First-principles data

| formula | space group | system | measured | method | remark | result |
|---|---|---|---|---|---|---|
| BCaNPd | P4/nmm | - | - | linear response in PBEsol | - | electron-phonon coupling λ 0.35 |
| Ge3NaP3 | Pmc21 | - | - | r²SCAN | - | electronic permittivity 8.62 |
| Ag2YbZr3 | P4/mmm | - | - | PBEsol with the coupling to phonons | - | Sommerfeld coefficient γ 20.44 mJ/(mol K²) |
| BiNb6Sn | Pm-3 | (211) surface plane | - | PBEsol | - | surface energy 2.02 J/m² |
| Ac2CdH2 | I4/mmm | - | - | LDA | - | net magnetic moment 0.00 μB per atom |
| GaTeY | P-3m1 | - | - | r²SCAN | - | volume 29.6 Å³ per atom |
| Au3GeTl | Amm2 | - | - | r²SCAN with spin-orbit coupling | - | mean spin splitting at the Fermi level in r2SCAN 87 meV |
| AgPb2Hg2O6 | C2/m | - | - | r²SCAN | - | net magnetic moment 0.00 μB per atom |
| CaLiP | P63/mmc | - | - | HSE06 | - | calculated band gap 1.87 eV |
| tetragonal scheelite BVO | - | - | - | r²SCAN | - | density-of-states mass of the electrons 4.50 mₑ; electron mass in the lightest direction 0.96 mₑ; electron mass in the heaviest direction 8.22 mₑ; electrons' distance to the next band at their edge 0.56 eV; density-of-states mass of the holes 4.50 mₑ; hole mass in the lightest direction 1.13 mₑ |
| Hg2Na2Sm3Tl2 | I4/mmm | - | - | r²SCAN | - | volume 28.4 Å³ per atom |
| BrF3Sn | I4mm | - | - | rev-vdW-DF2 | - | net magnetic moment 0.00 μB per atom |
| AgCd2AlSe4 | I-42m | - | - | r²SCAN+rVV10 with independent particles and HSE06's gap | - | electronic permittivity by independent particles 6.02; spread of the onset of absorption between polarisations 0.18 eV; absorption coefficient at 589 nm 2.57 per μm |
| SbTbTeZn | P3m1 | - | - | HSE06 | 4f levels left out | calculated least direct gap 1.62 eV |
| Ca2LiN3Si | C2/c | - | - | r²SCAN, of the electrons alone, at long wavelengths | - | refractive index 2.184; birefringence 0.067 |
| Ge4I2Te3 | P-3m1 | - | - | r²SCAN+D4 | - | formation energy -0.10 eV per atom |
| AlMgO4Sc | R3m | - | - | r²SCAN | - | calculated band gap 5.07 eV |
| KScO2 | P63/mmc | temperature: 300, carriers: electrons, doping: 19 | - | r²SCAN | - | mobility of electrons at 300 K by AMSET along the second-best axis 34 cm²/(V s); share of polar phonons in the pure crystal's scattering of electrons at 300 K 98 %; rate at which polar phonons scatter electrons in the pure crystal at 300 K 58.4 per ps; mobility with 10¹⁹ electrons per cm³ at 300 K by AMSET 36 cm²/(V s); conductivity with 10¹⁹ electrons per cm³ at 300 K by AMSET 58 S/cm; electrons' deformation potential 1.8 eV |
| Cd2Pt2Sr | P4/mmm | - | - | r²SCAN | - | density 10.31 g/cm³; energy above competing phases 13 meV/atom; cohesive energy 3.70 eV/atom; states at Fermi level 0.34 per eV per atom |
| FeLi2O6Tc | R-3 | - | - | r²SCAN+U | - | volume 9.8 Å³ per atom |
| RuAs2P2 | P21/c | - | - | r²SCAN+rVV10 | - | formation energy -0.35 eV per atom |
| BiCd2O6V | Cmc21 | - | band gap 2.78 eV (powder, 295 K, diffuse reflectance) | HSE06 | - | calculated band gap 3.56 eV |
| CsGaSbBr7 | Cm | - | - | r²SCAN | - | volume 38.2 Å³ per atom |
| ZnMo3S4 | P1 | - | - | evGW0 from PBE | - | least direct gap by evGW0 1.53 eV |